2H-NbSe2: calculated and measured properties

C44. Experiment gives 19 GPa and 19.5 GPa. Calculations give 6.78 GPa with vdW-DF-C09, 12.6 GPa with r2SCAN+rVV10, 7.3 GPa with r2SCAN+D3(BJ) and 5.14 GPa with rVV10.

Band gap. Experiment gives 0 eV (a metal, no gap). Calculations give 0.00 eV with HSE06+D3(BJ), 0.00 eV with r2SCAN, 0.00 eV with PBEsol, 0.00 eV with rev-vdW-DF2, 0.00 eV with MS-B86bl, 0.00 eV with rVV10, 0.00 eV with HSE06, 0.00 eV with mBEEF, 0.00 eV with LDA, 0.00 eV with optB86b-vdW, 0.00 eV with LAK, 0.00 eV with GFN1-xTB (tight binding), 0.00 eV with vdW-DF3-opt2 and 0.00 eV with r2SCAN+D4.

Lattice constant a. Experiment gives 3.45 Å (hexagonal), 3.44 Å (2H (C27)), 3.446 Å (powder X-ray diffraction) and 3.449 Å (2H). Calculations give 3.463 Å with r2SCAN+rVV10, 3.506 Å with rVV10 and 3.459 Å with r2SCAN+D3(BJ).